Calculated properties

- Al2O3 in R-3: DFT (PBE) volume 9 Å³ per atom; vs measured: Al2O3 (R-3c): volume 8.48 Å³/atom (diffraction)